Ruddlesden-Popper K3Cu2F7: calculated and measured properties

Volume
- calculated, r²SCAN: 14.2 Å³/atom
- calculated, r2SCAN+U: 14.4 Å³/atom
- lab: 14.77 Å³/atom (diffraction)

Lattice constant c
- calculated, r²SCAN: 20.84 Å
- lab: 20.52 Å (Sr3Ti2O7 type, single crystal, X-ray diffraction)

Lattice constant a
- calculated, r²SCAN: 4.031 Å
- lab: 4.156 Å (Sr3Ti2O7 type, single crystal, X-ray diffraction)